Computed values

Calculations on MnWV4 in F-43m with TPSS yield a theoretical bandgap of 0.0 eV.
Calculations on CaAl2Si2-type BaCd2As2 (external pressure of 1 GPa) with r2SCAN yield an a of 4.523 Å, a lattice constant c of 7.684 Å, a density ρ of 6.244 g cm⁻³, a mean nearest-neighbour (NN) spacing of 2.852 Å, a smallest first-neighbour distance of arsenic of 2.740 Å and a maximum first-shell As–neighbour separation r_max of 2.818 Å. Experiment gives BaCd2As2 (P-3m1) at ambient pressure a = 4.513, c = 7.674 Å.
With rVV10, we obtain for PtTa2S3Se3 in P3m1 a formation energy per atom of -0.7 eV/atom.
With mTASK, we obtain for cubic NaTl2AlF6 in Fm-3m an electron band mass of 0.56 m_0.